First-principles data

* Al6AsP2Sb3 (Cm), +1.6% uniaxial strain along [001], other dimensions held: PBE hole eff. mass (directional harmonic avg.) 0.202 mₑ, strain energy per atom 2.360 meV per atom, uniaxial stress (+ tensile, − compressive) 1.807 GPa
* CPH6F, two-dimensional (2D) nanosheet: TPSS (remark: doubtful) ionisation energy 6.7 eV
* HfNbSeSTe2, two-dimensional (2D) nanosheet, +1.2% uniaxial strain in its plane, at right angles to a shortest lattice vector: LDA (remark: doubtful) density of states within about 0.2 eV of the Fermi energy 0.636 states/eV per atom
* CuSnSb2 (R3m): PET-OMat-S (machine-learned potential) V/N 30 Å³ per atom
* ordered Ga0.8In0.2N (R-3m): r2SCAN theoretical band gap 1.1 eV [experiment: Ga0.8In0.2N (alloy, P63mc): band gap = 2.4 eV (film, 298 K, n-type, corrected for Fermi energy using interpolated electron mass, resonant Raman scattering)]
* orthorhombic CrVO4 (Cmcm): PBE (remark: not the ground state) CBM effective mass 2.04 mₑ
* 3R-gallium(II) selenide, +1.6% biaxial strain in the (0001) plane: PBE+D3(BJ) length of lattice vector a 3.840 Å, c lattice constant 23.54 Å, density 4.928 g cm⁻³, average nearest-neighbor distance 2.476 Å, distance from selenium to the closest atom in its first coordination shell 2.499 Å, maximum first-shell Se–neighbour separation r_max 2.500 Å [experiment: unstrained GaSe (hexagonal): density = 5.03 g/cm³ (300 K); unstrained GaSe (rhombohedral, R3m): a = 3.746, c = 23.91 Å (298 K, hexagonal axes)]
* FeCoPt2 (Cmmm), +4.5% shear strain between [001] and [010]: PET-OMat-S (machine-learned potential) strain energy per atom 9.678 meV per atom, shear stress σs 5.005 GPa
* GeTi3O8 (P312): GFN1-xTB (tight binding) (remark: without LO-TO splitting) highest Γ-point phonon frequency 883 cm-1
* GaAlO3 (Cm), -1% biaxial strain in the (001) plane: PBE hole eff. mass (directional harmonic avg.) 3.229 mₑ, strain energy per atom 2.431 meV per atom, mean in-plane stress σ∥ (positive = tensile) -3.461 GPa
* 2H-gallium(III) antimonide, -1% uniaxial strain along [11-20]: PW91 theoretical band gap 0.0 eV [experiment: GaSb (P63mc): band gap = 0.84 eV (nanostructure, monochromated valence EELS onset)]
* Ga2AlPAs2 (I-4m2), +1% biaxial strain in the (001) plane: PET-MAD-S 1.6 (machine-learned potential) V/N 22 Å³ per atom
* BiIn2SbTe6 (R3m): PBE+D3(BJ) V/N 31 Å³ per atom
* clinopyroxene magnesium metagermanate, +4.5% uniaxial strain along [001]: PBE V/N 12 Å³ per atom [experiment: unstrained MgGeO3 (C2/c): volume = 10.88 Å³/atom (293 K, diffraction)]
* Y2LuScO6 (P3m1), P3m1 order with 10% unlike pairs: PBE total energy minus that of the P3m1 configuration in which 20% of pairs are unlike -1.528 meV per atom
* ordered HgS0.75Se0.25 (P3m1): Stillinger-Weber (force field) bulk modulus B0 64 GPa
* Cr2S3O9 (P63/m): r2SCAN magnetic moment per atom 0.0 μB per atom
* indium(III) nitride, +2.4% biaxial strain in the (0001) plane: PBE (remark: without LO-TO splitting) highest Γ-point phonon frequency 519 cm-1 [experiment: InN (F-43m): highest zone-centre phonon = 457 cm⁻¹ (film, Raman scattering)]
* HfSSe (C2/m), +3.6% shear strain between [010] and [100]: PBE+D3(BJ) (remark: without LO-TO splitting) highest Γ-point phonon frequency 309 cm-1
* Al2B2N3P (P3m1): PBE+D3(BJ) length of lattice vector a 2.892 Å, c lattice constant 28.46 Å, density 2.394 g cm⁻³, average nearest-neighbor distance 1.774 Å
* Ruddlesden-Popper Sr2TiO4 (I4/mmm), -1.5% biaxial strain in the (100) plane: r2SCAN+rVV10 theoretical minimum direct band gap 2.573 eV
* W2Mo2STe7 (Pm): rev-vdW-DF2 (remark: doubtful) hole eff. mass (directional harmonic avg.) 2.232 mₑ
* BaPb (Cmcm): PBEsol maximum first-shell Pb–neighbour separation r_max 3.106 Å
* RuNi3Ge3Si (Pm), -1.2% biaxial strain in the (001) plane: PBEsol V/N 13 Å³ per atom
* AuPdGa2 (Fm-3m): PBE density of states within about 0.2 eV of the Fermi energy 0.302 states/eV per atom, average band velocity magnitude at EF 9.125 10⁵ m/s
* KLaNBr (R3m), +1.6% biaxial strain in the (11-20) plane, other dimensions held: AM05 theoretical minimum direct band gap 2.693 eV
* InGa2Al3N6 (Cm): PET-OMat-S (machine-learned potential) formation energy -0.9 eV atom⁻¹
* Ba2YGaS5 (Cmc21), -0.5% biaxial strain in the (010) plane: PBEsol maximum first-shell S–neighbour separation r_max 2.671 Å, strain along the (010) plane normal 0.615 %
* IrCu3 (R-3m): PBE formation energy 0.1 eV atom⁻¹
* wurtzite magnesia (P63mc), +0.8% uniaxial strain along [11-20]: GW (G₀W₀@PBE) theoretical minimum direct band gap 5.582 eV [experiment: unstrained MgO (rock salt, Fm-3m): band gap = 7.7 eV]
* YSc2In2N5 (Immm): PBE length of lattice vector a 3.301 Å, unit-cell parameter b 4.708 Å, c lattice constant 16.47 Å, density 6.208 g cm⁻³, average nearest-neighbor distance 2.292 Å, distance from nitrogen to the closest atom in its first coordination shell 2.235 Å
* Hf6S10TeSe, two-dimensional (2D) nanosheet, +2% biaxial strain in its plane: PBE ionisation energy 5.9 eV